In2GaAlSb4 (indium gallium aluminum antimonide) in P-4m2, #115
functional: PET-OMat-S+D3(BJ) (machine-learned potential)
atomic volume: 31.9 Å3/atom

CaCdSi2O6 in C2/c, #15
functional: r2SCAN+rVV10
atomic volume: 12.0 Å3/atom

ZrMoS5 (zirconium molybdenum sulfide) in I4mm, #107
functional: DFT-PBEsol
atomic volume: 34.6 Å3/atom

Cu-Pd-Sn compound Cu2PdSn in P21/m, #11, +0.5% biaxial strain in the (001) plane
functional: DFT (r2SCAN)
atomic volume: 14.8 Å3/atom

titanium dioxide(B), at 6 GPa
functional: PET-OMat-S (machine-learned potential)
atomic volume: 11.8 Å3/atom
observed: TiO2 (P42/mnm) at ambient pressure: volume 10.39 Å³/atom (300 K, diffraction)

HfZrSiGeO8 in I-4m2, #119
functional: DFT-PBEsol
atomic volume: 11.2 Å3/atom

AgCl in Pm-3m
functional: DFT (LDA)
atomic volume: 17.6 Å3/atom
observed: AgCl (Fm-3m): volume 21.33 Å³/atom (diffraction)

Mn-Co-Pd-Fe compound MnCoPd3Fe3 in Pmm2, #25
functional: DFT-PBE
atomic volume: 13.6 Å3/atom

Au2IBr in I41md
functional: r2SCAN+D3(BJ)-ATM
atomic volume: 31.5 Å3/atom

MgAlCH in P4/mmm, #123, +1.5% uniaxial strain along [110]
functional: DFT-PBEsol
atomic volume: 9.9 Å3/atom

Hf-Zr-Ni compound HfZrNi6 in P-6m2, #187
functional: DFT-PBEsol
atomic volume: 12.5 Å3/atom

InS in P63/mmc
functional: DFT (r2SCAN)
atomic volume: 22.5 Å3/atom
observed: InS (Pnnm): volume 23.29 Å³/atom (diffraction)

A15 niobium-germanium
functional: DFT-PBE
atomic volume: 17.2 Å3/atom
observed: volume 17.25 Å³/atom (diffraction)

cubic calcium titanate
functional: revTPSS
atomic volume: 11.7 Å3/atom
observed: CaTiO3 (Pnma): volume 11.18 Å³/atom (diffraction)

Pd-Au-Sn compound PdAuSn8 in C222, #21, -1% biaxial strain in the (001) plane
functional: MACE-MPA-0 (machine-learned potential)
atomic volume: 25.2 Å3/atom

TaSn2Se6 (tantalum tin selenide) in P-3m1, #164, +2% biaxial strain in the (0001) plane
functional: optB88-vdW
atomic volume: 26.6 Å3/atom

FeB-type hafnium monosilicide in Pnma, #62, +2% uniaxial strain along [100]
functional: MACE-MPA-0 (machine-learned potential)
atomic volume: 17.2 Å3/atom
observed: unstrained HfSi (Pnma): volume 16.97 Å³/atom (diffraction)

Sr2HfZrO6 (strontium hafnium zirconium oxide) in P4/mmm, #123
functional: DFT-PBEsol
atomic volume: 13.9 Å3/atom

chalcopyrite AGSe
functional: PW91
atomic volume: 25.7 Å3/atom
observed: volume 24.26 Å³/atom (diffraction)

Mg3H4O5 in P-3m1, -2% uniaxial strain along [1-100]
functional: SevenNet-l3i5+D3(BJ) (machine-learned potential)
atomic volume: 8.1 Å3/atom

HfWTi3C5 (hafnium tungsten titanium carbide) in R3m, #160, -1.5% biaxial strain in the (0001) plane
functional: DFT-PBE
atomic volume: 10.5 Å3/atom

ZnCdSeTe in Pmm2, #25
functional: PET-OMat-S (machine-learned potential)
atomic volume: 29.7 Å3/atom

Sr2ZnBi2 in Ibam
functional: PBE+D3
atomic volume: 33.9 Å3/atom

Si3GeO8 in Pmmm
functional: DFT (r2SCAN)
atomic volume: 8.2 Å3/atom

AlB5As6 in Amm2, #38
functional: PBE+D3
atomic volume: 19.6 Å3/atom

Pb3STe2 in I4/mmm, #139, +0.8% biaxial strain in the (001) plane
functional: DFT-PBE
atomic volume: 33.3 Å3/atom

InSb (indium antimonide), +1.5% biaxial strain in the (001) plane
functional: PET-OMat-S (machine-learned potential)
atomic volume: 36.9 Å3/atom
observed: unstrained InSb (F-43m): volume 33.85 Å³/atom (diffraction)

La-Pt compound LaPt5 in P6/mmm, #191
functional: DFT-PBE
atomic volume: 19.0 Å3/atom
observed: volume 18.42 Å³/atom (diffraction)

Fe-Co-Ni compound Fe3Co2Ni in Cmmm, #65
functional: DFT-PBE
atomic volume: 11.5 Å3/atom

IrMn in P4/mmm, -1.2% biaxial strain in the (001) plane
functional: SevenNet-l3i5 (machine-learned potential)
atomic volume: 12.8 Å3/atom
observed: unstrained IrMn (P4/mmm): volume 13.53 Å³/atom (diffraction)

Na-Pb-Sn compound Na2PbSn in P63/mmc, #194
functional: optB86b-vdW
atomic volume: 30.6 Å3/atom

Y2TiSiO7 in Cm, #8
functional: MACE-MPA-0 (machine-learned potential)
atomic volume: 14.3 Å3/atom